Computed values

crystal; space group; method; V/N [A^3/atom]; measured
HfZn; Pm-3m; r2SCAN meta-GGA; 17.6; -
glaserite-type Tl2MoO4; P-3m1; r2SCAN meta-GGA; 19.8; volume 19.68 Å³/atom (350 K, diffraction)
rock-salt SrTe; Fm-3m; r2SCAN meta-GGA; 37.7; -
cubic platinum scandium oxide Pt2Sc2O7; Fd-3m; r2SCAN meta-GGA; 10.9; -
hexagonal zinc manganese oxide Zn2Mn3O8; P63mc; HSE06 hybrid DFT; 10.2; -
orthorhombic potassium lithium gallium oxide K2Li3GaO4; Ibam; r2SCAN meta-GGA; 12.6; -
AuIn2; Fm-3m; r2SCAN meta-GGA; 23.6; volume 22.91 Å³/atom (diffraction)
cubic magnesium zirconium fluoride MgZrF6; Fm-3m; r2SCAN meta-GGA; 15.9; -
betaII-Li2MnSiO4; -; r2SCAN+U; 10.5; volume 10.52 Å³/atom (295 K, diffraction)
Ti10Al3Sb3; Fmm2; r2SCAN meta-GGA; 17.5; -
monoclinic (NH4)2(HSO4)(H2PO4); P21; r2SCAN+rVV10; 8.8; -
monoclinic TlSeS; C2; r2SCAN+rVV10; 26.9; -
Cd4ZnS5; R3m; r2SCAN+rVV10; 23.9; -
rock-salt ScN; -; r2SCAN meta-GGA; 11.4; volume 10.94 Å³/atom (diffraction)
tetragonal Ga4GeSb2Te; I-42m; r2SCAN+rVV10; 27.3; -
tetragonal strontium technetium oxide Sr2TcO4; I4/mmm; r2SCAN meta-GGA; 13.9; -
monoclinic ordered AgAlTe1.5Se0.5; C2; r2SCAN meta-GGA; 29.1; -
orthorhombic Y-Fe-Co compound Y2FeCo2; Cmce; r2SCAN meta-GGA; 18.1; -
orthorhombic Zr-Fe-Al compound ZrFeAl; Amm2; r2SCAN meta-GGA; 16.2; -
rhombohedral zinc tin fluoride ZnSnF6; R-3; r2SCAN+rVV10; 12.7; volume 13.55 Å³/atom (diffraction)
Hg2GeSiAs4; I-4; r2SCAN+rVV10; 24.4; -
InAsTe3; P21/m; vdW-DF-cx; 29.1; -
orthorhombic potassium platinum telluride K2PtTe2; Immm; r2SCAN meta-GGA; 32.6; -
tetragonal K4OBr2; I4/mmm; r2SCAN+rVV10; 30.4; volume 31.25 Å³/atom (diffraction)
cubic Mn-Co compound Mn7Co; Im-3m; r2SCAN meta-GGA; 13.9; -
orthorhombic hafnium nickel silicide Hf2Ni2Si3; Cmcm; r2SCAN meta-GGA; 14.3; -
CuPdS2; P42/mmc; r2SCAN meta-GGA; 18.1; -
Co2Al; P-3m1; r2SCAN meta-GGA; 11.5; -
MgNi3Ga2; P63/mmc; r2SCAN meta-GGA; 12.9; -
LuNiC2; Amm2; r2SCAN meta-GGA; 11.4; -
orthorhombic barium germanide BaGe2; Pnma; HSEsol; 29.3; BaGe2 (I41/amd): volume 27.93 Å³/atom (diffraction)
orthorhombic calcium bismuth oxide Ca3Bi2O; Cmcm; r2SCAN+rVV10; 26.3; -